Computed values

HSE06 gives ordered Mg0.5Cd0.25Hg0.25Te (#156) (biaxially strained by -1% in the (0001) plane) a mean atomic volume of 34.2 Å³/atom. LDA predicts that BaAg2SiTe4 (I222) has a mean atomic volume of 29.3 Å³/atom. When SrI2 (Pbca) is measured, the volume is 41.18 Å³/atom (diffraction). PBEsol gives SrI2 (#189) a mean atomic volume of 36.3 Å³/atom. PET-OMat-S (machine-learned potential) predicts that ordered RbLiTe0.75Se0.25 (#107) has a mean atomic volume of 31.6 Å³/atom.